Computed values

Q: What does r²SCAN give for M'-type ErTaO4 (remark: without LO-TO splitting)?
A: The maximum zone-center phonon frequency (no LO-TO splitting) is 820 cm-1.

Task: estimate the r²SCAN result for triclinic O10 Sn1 Ti4 (space group P-1) (remark: has imaginary modes; without LO-TO splitting).
Answer: maximum zone-center phonon frequency (no LO-TO splitting) 802 cm-1

Task: estimate the r2SCAN+rVV10 result for tetragonal Br6 Te1 Tl2 (space group P4/mnc) (remark: has imaginary modes; without LO-TO splitting).
Answer: maximum zone-center phonon frequency (no LO-TO splitting) 189 cm-1

Task: estimate the r2SCAN+U result for MnCO3 (space group P2/c) (remark: without LO-TO splitting).
Answer: maximum zone-center phonon frequency (no LO-TO splitting) 1457 cm-1
In the lab, MnCO3 (R-3c) shows a highest zone-centre phonon of 1414 cm⁻¹ (single crystal, Raman).

Task: estimate the r²SCAN result for cubic Fe1 Ge1 Mo1 (space group F-43m) (remark: without LO-TO splitting).
Answer: maximum zone-center phonon frequency (no LO-TO splitting) 297 cm-1

Task: estimate the r2SCAN+U result for AgMnPO4 (space group P-1) (remark: without LO-TO splitting).
Answer: maximum zone-center phonon frequency (no LO-TO splitting) 1118 cm-1

Q: What does r²SCAN give for monoclinic Cu1 O10 P2 Ti2 (space group P2_1/c) (remark: without LO-TO splitting)?
A: The maximum zone-center phonon frequency (no LO-TO splitting) is 1156 cm-1.

Q: What does r2SCAN+U+rVV10 give for VOBr (space group Pmmn) (remark: without LO-TO splitting)?
A: The maximum zone-center phonon frequency (no LO-TO splitting) is 596 cm-1.

Task: estimate the r²SCAN result for hexagonal Nd2 Rh1 Si3 (space group P6/mmm) (remark: without LO-TO splitting).
Answer: maximum zone-center phonon frequency (no LO-TO splitting) 425 cm-1

Q: What does r²SCAN give for monoclinic Ga2 O8 Si2 Sr1 (space group C2/c) (remark: without LO-TO splitting)?
A: The maximum zone-center phonon frequency (no LO-TO splitting) is 1080 cm-1.

Task: estimate the r²SCAN result for rhombohedral Ag1 F6 P1 (space group R-3) (remark: without LO-TO splitting).
Answer: maximum zone-center phonon frequency (no LO-TO splitting) 800 cm-1

Task: estimate the r2SCAN+rVV10 result for Rb4In2S5 (space group P-1) (remark: without LO-TO splitting).
Answer: maximum zone-center phonon frequency (no LO-TO splitting) 356 cm-1